Simulation summary

α-Zr in P63/mmc, hexagonal by PET-MAD-S 1.6 (machine-learned potential) (remark: without LO-TO splitting) -> highest optical phonon frequency at Γ 155 cm⁻¹
Ga2MoO6 in P42/mnm by r²SCAN (remark: without LO-TO splitting) -> highest optical phonon frequency at Γ 842 cm⁻¹
ZnAl in R-3m, on the lattice of CdAl by PET-MAD-S 1.6 (machine-learned potential) (remark: doubtful: it relaxed to a cell whose proportions differ from the given one's by over 8%; without LO-TO splitting) -> highest optical phonon frequency at Γ 148 cm⁻¹
ZnSe by PBEsol+D3(BJ) (remark: without LO-TO splitting) -> highest optical phonon frequency at Γ 227 cm⁻¹; vs experiment: highest zone-centre phonon 205 cm⁻¹ (zinc blende, powder, 300 K, Raman scattering)
La4MnFe3Si4 in P-4m2, tetragonal by MACE-MPA-0 (machine-learned potential) (remark: without LO-TO splitting) -> highest optical phonon frequency at Γ 339 cm⁻¹
InAlN2 in P3m1, trigonal, +1.5% isotropic strain within the (0001) plane by LDA (remark: without LO-TO splitting) -> highest optical phonon frequency at Γ 708 cm⁻¹
O3-LiCoO2, -1.5% isotropic strain within the (11-20) plane by BLYP (remark: without LO-TO splitting) -> highest optical phonon frequency at Γ 568 cm⁻¹; vs experiment: unstrained LiCoO2 (rhombohedral layered, R-3m): highest zone-centre phonon 595 cm⁻¹ (Raman spectroscopy)
SbBN2 in P-3m1 by rev-vdW-DF2 (remark: without LO-TO splitting) -> highest optical phonon frequency at Γ 734 cm⁻¹
LuYOsZn in F-43m, cubic by PET-MAD-S 1.6 (machine-learned potential) (remark: without LO-TO splitting) -> highest optical phonon frequency at Γ 180 cm⁻¹
Ru2GeSi in P21 by PBEsol (remark: without LO-TO splitting) -> highest optical phonon frequency at Γ 426 cm⁻¹
Al2YSc3O9 in P3m1, trigonal by MACE-MPA-0 (machine-learned potential) (remark: without LO-TO splitting) -> highest optical phonon frequency at Γ 629 cm⁻¹
Cu4GaVO8 in I-4m2, tetragonal by PET-OMat-S (machine-learned potential) (remark: without LO-TO splitting) -> highest optical phonon frequency at Γ 736 cm⁻¹